## Br4 Cs1 Ge1 Rb1 (I4mm, No. 107)
GGA-PBEsol results
mean atomic volume: 36.5 A^3/atom

## Ba1 Se3 Si1 (C2/m, No. 12)
GGA-PBEsol results
mean atomic volume: 27.7 A^3/atom

## Fe4 Ge1 Si3 Y2 (Amm2, No. 38), +1.2% biaxial strain in the (001) plane
PET-OMat-S (machine-learned potential) results
mean atomic volume: 15.4 A^3/atom

## Pb4 Si3 Sn5 (P3m1, No. 156)
SCAN+rVV10 results
mean atomic volume: 32.2 A^3/atom

## As1 Ba1 Li1 (P63/mmc, No. 194)
GGA-PBEsol results
mean atomic volume: 26.4 A^3/atom

## Rb3AuCl2 (I4/mmm)
PET-OMat-S (machine-learned potential) results
mean atomic volume: 40.1 A^3/atom

## Ga1 Rh4 Ti1 Zn2 (P4/mmm, No. 123)
r²SCAN results
mean atomic volume: 13.6 A^3/atom

## Br3 Ca2 F1 (Pn-3m, No. 224)
r2SCAN+D3(BJ)-ATM results
mean atomic volume: 26.3 A^3/atom

## Ga3 Ir2 Pd1 (P4/mmm, No. 123)
r²SCAN results
mean atomic volume: 14.1 A^3/atom

## Ag1 Al2 Na1 S4 (I-4, No. 82)
N12 results
mean atomic volume: 21.3 A^3/atom

## Al1 Pd1 Rh1 Zn1 (P4mm, No. 99), at 6 GPa
N12 results
mean atomic volume: 13.1 A^3/atom

## Cr7Ge (Pm-3), +1% biaxial strain in the (001) plane
r²SCAN results
mean atomic volume: 11.8 A^3/atom

## Al1 B2 Ga1 N4 (R3m, No. 160), -1% biaxial strain in the (0001) plane
LAK results
mean atomic volume: 8.4 A^3/atom

## boron arsenide (BAs) (P63/mmc, No. 194)
GGA-PBEsol results
mean atomic volume: 12.2 A^3/atom
measured: BAs (F-43m): volume = 13.63 Å³/atom (diffraction)

## La2Ag3In (Cm)
r2SCAN+D3(BJ) results
mean atomic volume: 24.7 A^3/atom

## F2 O1 Te1 (P1, No. 1)
optPBE-vdW results
mean atomic volume: 16.4 A^3/atom
measured: F2 O1 Te1 (P21): volume = 15.07 Å³/atom (diffraction)

## O3 Pd1 Sr2 (Immm, No. 71)
PET-OMat-S (machine-learned potential) results
mean atomic volume: 15.5 A^3/atom
measured: volume = 15.10 Å³/atom (diffraction)

## Cl4 Cr1 F2 W1 (P-1, No. 2)
GGA-PBEsol results
mean atomic volume: 19.5 A^3/atom

## Pb1 S2 Te2 Zn3 (R3m, No. 160)
GGA-PBEsol results
mean atomic volume: 26.0 A^3/atom

## CdZn4O5 (I4/mmm)
HSE results
mean atomic volume: 10.5 A^3/atom

## In3 N4 Ti1 (Pm, No. 6)
PET-OMAD-S (machine-learned potential) results
mean atomic volume: 14.7 A^3/atom

## chalcopyrite copper gallium diselenide (I-42d, No. 122), -0.5% biaxial strain in the (100) plane
HISS results
mean atomic volume: 21.7 A^3/atom
measured: unstrained CuGaSe2 (I-42d): volume = 21.76 Å³/atom (293 K, diffraction)

## Au1 Ge1 Sb1 (P213, No. 198)
HISS results
mean atomic volume: 21.7 A^3/atom

## 2H-indium arsenide, -3% biaxial strain in the (0001) plane
r²SCAN results
mean atomic volume: 27.3 A^3/atom
measured: unstrained InAs (F-43m): volume = 27.79 Å³/atom (diffraction)